{"compound": "AgAl", "space_group": "P-6m2", "system": "+2.4% biaxial strain in the (0001) plane", "method": "PET-MAD-S 1.6 (machine-learned potential)", "energy relative to the unstrained cell [meV/atom]": 6.981, "mean in-plane stress, positive in tension [GPa]": 2.745}
{"compound": "lithium tantalate", "space_group": "Pm-3m", "method": "DFT-r2SCAN", "volume [Å³/atom]": 12.1, "experiment": "LiTaO3 (R3c): volume = 10.56 Å³/atom (diffraction)"}
{"compound": "Bi6Te5Se", "space_group": "P3m1", "system": "-3% biaxial strain in the (0001) plane, other dimensions held", "method": "HSE06@PBE", "remark": "doubtful: the k-points may have missed a band edge, or a crossing of bands", "theoretical smallest direct gap [eV]": 0.252}
{"compound": "W3Ag2", "space_group": "Fmmm", "system": "-1.2% biaxial strain in the (100) plane", "method": "DFT-PBEsol", "density of states within about 0.2 eV of the Fermi level [states/eV per atom]": 0.543, "energy relative to the unstrained cell [meV/atom]": 3.423, "mean in-plane stress, positive in tension [GPa]": -2.835}
{"compound": "SnSi3CGe3", "space_group": "Cm", "method": "PET-OMAD-S (machine-learned potential)", "shear modulus (Hill average) [GPa]": 41.27, "Young's modulus (Hill average) [GPa]": 105.9}
{"compound": "ordered MoS0.5Se1.5", "space_group": "P3m1", "system": "-1% biaxial strain in the (0001) plane", "method": "rSCAN", "mean electron mass [m_e]": 0.57}
{"compound": "La2MnFeO6", "space_group": "R-3", "system": "+2% uniaxial strain along [0001]", "method": "rSCAN", "remark": "not the ground state", "density of states within about 0.2 eV of the Fermi level [states/eV per atom]": 0.211, "spin polarisation near the Fermi level [%]": -100, "largest spin moment on one atom [μB]": 3.798}
{"compound": "Ag3NbS4", "space_group": "P-43m", "method": "PET-MAD-S 1.6 (machine-learned potential)", "lowest optical phonon at the zone centre (negative if imaginary) [cm⁻¹]": 47.79}